First-principles data

## orthorhombic CuNiRuTa (space group Pmmm), -2.4% biaxial strain in the (001) plane
PET-OMat-S (machine-learned potential) results
softest optical mode frequency at q = 0 (negative if unstable): 130.8 cm⁻¹

## MgHgSe2 (space group P-4m2)
MS0 results
mean atomic volume: 27.7 Å³/atom

## hexagonal MgPd2Hf (space group P6_3/mmc)
GAM results
formation enthalpy: -0.33 eV atom⁻¹

## tetragonal Sc4P3Se (space group I4/mmm)
SevenNet-0 (machine-learned potential) results
softest optical mode frequency at q = 0 (negative if unstable): 108.6 cm⁻¹

## open-framework Si (Si24), +0.8% uniaxial strain along [010]
GFN1-xTB (tight binding) results
softest optical mode frequency at q = 0 (negative if unstable): 47.19 cm⁻¹

## monoclinic ordered Ba0.2Sr0.2Ca0.6Te (space group Cm)
PBEsol results
average electronic part of the relative permittivity: 6.681
orientationally averaged refractive index in the long-wavelength limit: 2.585

## HfZrS4 (space group P-3m1), +0.75% biaxial strain in the (0001) plane
rev-vdW-DF2 results
ΔE vs. the undeformed cell: 1.200 meV per atom
mean biaxial stress (tension positive): 1.177 GPa

## orthorhombic FeLaSr (space group Cmcm)
HSE06 results
remark: doubtful: it relaxed to a cell whose proportions differ from the given one's by over 8%
electronic density of states near the Fermi level (within about 0.2 eV): 0.623 states/eV per atom
near-E_F spin polarization: -1.07 %
largest local spin magnetic moment μ_spin: 3.170 μ_B

## rhombohedral SnBaTe2 (space group R-3m)
PET-OMat-S (machine-learned potential) results
softest optical mode frequency at q = 0 (negative if unstable): 42.76 cm⁻¹

## monoclinic Sn2Pd2Sr (space group C2/m)
r2SCAN results
mean atomic volume: 23.9 Å³/atom

## CsKAsH (space group P3m1), on the lattice of CsKPH
B1WC results
theoretical VBM–CBM gap: 1.78 eV

## trigonal IrKS2 (space group P-3m1)
PBEsol results
remark: without LO-TO splitting
highest-frequency Γ mode without LO–TO splitting: 344 cm⁻¹

## rhombohedral AuCuLaMg (space group R3m)
PBEsol results
elastic constant C13: 51.16 GPa
elastic constant C33: 81.74 GPa
elastic constant C44: 29.46 GPa
direction-averaged Drude plasma frequency: 4.913 eV
ab-plane unscreened plasma frequency: 5.521 eV
bare c-axis plasma frequency ω_p,c: 3.382 eV

## rhombohedral Sn2Cs2O3 (space group R-3m)
r2SCAN results
mean atomic volume: 26.2 Å³/atom
experiment: Sn2Cs2O3 (Pnma): volume 26.63 Å³/atom (diffraction)

## cubic RhTi3 (space group Fm-3m)
PBEsol results
remark: not the ground state; without LO-TO splitting
highest-frequency Γ mode without LO–TO splitting: 219 cm⁻¹

## monoclinic ordered Cs0.2Rb0.4K0.4H (space group C2/m)
r2SCAN results
Debye temperature from elastic constants: 210.6 K

## tetragonal In2ScYN4 (space group P4mm), +2% biaxial strain in the (001) plane, other dimensions held
PBEsol results
remark: without LO-TO splitting
highest-frequency Γ mode without LO–TO splitting: 598 cm⁻¹

## trigonal Zr3SSe5 (space group P3m1), -1% biaxial strain in the (0001) plane
LDA results
ΔE vs. the undeformed cell: 1.689 meV per atom
mean biaxial stress (tension positive): -1.116 GPa

## orthorhombic ordered ZnS0.25Se0.5Te0.25 (space group Pmm2)
HSE06 results
theoretical VBM–CBM gap: 2.10 eV

## trigonal ordered Sn0.5Ge0.5 (space group P3m1)
HSE06 results
theoretical VBM–CBM gap: 0.00 eV

## rhombohedral InNa2SbBr6 (space group R3)
r2SCAN results
formation enthalpy: -1.23 eV atom⁻¹

## monoclinic SbS2 (space group C2/m)
PET-MAD-S 1.6+D3(BJ) (machine-learned potential) results
mean atomic volume: 24.8 Å³/atom

## trigonal ReNb2ZrS8 (space group P3m1), +1.6% biaxial strain in the (0001) plane
v2-sregTM results
electronic density of states near the Fermi level (within about 0.4 eV): 0.601 states/eV per atom

## orthorhombic SnY (space group Cmcm)
r2SCAN+D3(BJ)-ATM results
theoretical VBM–CBM gap: 0.00 eV